Computed values

VCuGa2 in P4/mmm; PET-OMAD-S (machine-learned potential); formation energy from the elements -0.22 eV atom⁻¹
NaScS2O8 in P-3m1; PBEsol; lowest zone-center optical phonon frequency (negative if imaginary) -27.00 1/cm; direction-averaged optical dielectric constant 2.859; direction-averaged n(0) 1.691; linear birefringence (e-ray index minus o-ray index) -0.050 [expt.: NaScS2O8 (β): refractive index = 1.565 (single crystal, at 589 nm, least principal value)]
scheelite-type SrWO4, -0.8% uniaxial deformation along [110]; PBEsol; E(ε) − E(0) 0.291 meV atom⁻¹; axial stress under uniaxial loading (tensile positive) -0.805 GPa
BaCdCO3F2 in P63/m; TASK; average electron effective mass 0.58 m_e
Mo2TiSe6 in C2/m, same cell size and shape as Zr2TiSe6; rVV10; D(E) averaged from about 0.2 eV below to about 0.2 eV above EF 0.513 states/eV per atom
W2RuNi in Pmm2; AM05 (remark: doubtful: the average over energy may be far from the value at the Fermi level itself, and can even change the other way); D(E) averaged from about 0.2 eV below to about 0.2 eV above EF 0.890 states/eV per atom
BaFe2C2 in I4/mmm, +3% biaxial strain in (001), no Poisson relaxation; SOGGA (remark: without LO-TO splitting); highest-frequency Γ mode without LO–TO splitting 600 1/cm
Ag3BiTe4 in I4/mmm, same cell size and shape as In3BiTe4; HSE06 (remark: doubtful); D(E) averaged from about 0.2 eV below to about 0.2 eV above EF 0.634 states/eV per atom
ordered GaTe0.75Se0.25 in P3m1; rVV10; volume per atom 30.2 Å3/atom
C15b Laves phase MgSnCu4; PBEsol; volume per atom 14.1 Å3/atom
CsNa2Au3Br6 in C2/m; MS-B86bl (remark: doubtful: it includes the strain energy of another functional's geometry); formation energy from the elements -0.85 eV atom⁻¹
Ba2BiI in R-3m; PBEsol (remark: doubtful); total (electronic + ionic) dielectric constant 15.0
Zn7Rh2 in P-31m; PBEsol; ρ(300 K) 22.6 μΩ·cm
Fe2As2O7 in C2/m; PBEsol+DMFT; maximum PM-phase persistent d-shell moment 3.841 μB; maximum instantaneous local moment of a d shell 3.866 μB
DyMn2GeSi in I4mm; r2SCAN (remark: doubtful: it includes the strain energy of another functional's geometry); formation energy from the elements -0.53 eV atom⁻¹
Cs3CuF6 in P-1, at 6 GPa; r2SCAN (remark: without LO-TO splitting); highest-frequency Γ mode without LO–TO splitting 547 1/cm
PoTeSe4 in C2; DD-RSH-CAM; calculated VBM–CBM gap 0.95 eV
BeZnGe2As4 in I-4, +0.5% uniaxial deformation along [110]; PBEsol; E(ε) − E(0) 0.193 meV atom⁻¹; axial stress under uniaxial loading (tensile positive) 0.590 GPa
TaCu2 in I4/mmm; PBEsol; D(E) averaged from about 0.2 eV below to about 0.2 eV above EF 0.774 states/eV per atom; Fermi velocity averaged over the Fermi surface 5.517 10⁵ m/s
rock-salt CaSe in Fm-3m, +1.5% uniaxial strain along [111], other dimensions held; PBEsol; E(ε) − E(0) 1.491 meV atom⁻¹; axial stress under uniaxial loading (tensile positive) 1.307 GPa
RbK2Cu3As2 in R-3m; OFR2; average electron effective mass 0.35 m_e
VRu2Si in P4/mmm; PBEsol (remark: without LO-TO splitting); highest-frequency Γ mode without LO–TO splitting 397 1/cm
Cd2HfSnO6 in R3, +3% biaxial strain in (0001), no Poisson relaxation; optB88-vdW; calculated VBM–CBM gap 1.65 eV
ScAgSn2 in P4/mmm; PBEsol; calculated VBM–CBM gap 0.00 eV
Lu2InSn3O6 in C2/m, -2% (010) biaxial strain; r2SCAN (remark: doubtful); E(ε) − E(0) 9.758 meV atom⁻¹
Ta2V4N3 in C2/m; PBEsol; calculated VBM–CBM gap 0.00 eV
MgAgAl4 in C2/m, +0.8% (001) biaxial strain; r2SCAN; lowest zone-center optical phonon frequency (negative if imaginary) 82.78 1/cm
Ga4PAs2N in Amm2; PBEsol; D(E) averaged from about 0.2 eV below to about 0.2 eV above EF 0.108 states/eV per atom
NaLi2F3 in Immm; SevenNet-l3i5 (machine-learned potential); K0 50 GPa
MgHg2SeTe2 in P3m1; PBE0; volume per atom 32.7 Å3/atom
gamma-H4NBr in P4/nmm, +0.75% uniaxial strain along [100]; rVV10; volume per atom 11.1 Å3/atom [expt.: unstrained H4NBr (P4/nmm): volume = 11.70 Å³/atom (diffraction)]
Li3Tl2Br5 in C2/m, +0.5% (001) biaxial strain; PBEsol; E(ε) − E(0) 0.163 meV atom⁻¹; direction-averaged in-plane stress σip (positive for tension) 0.195 GPa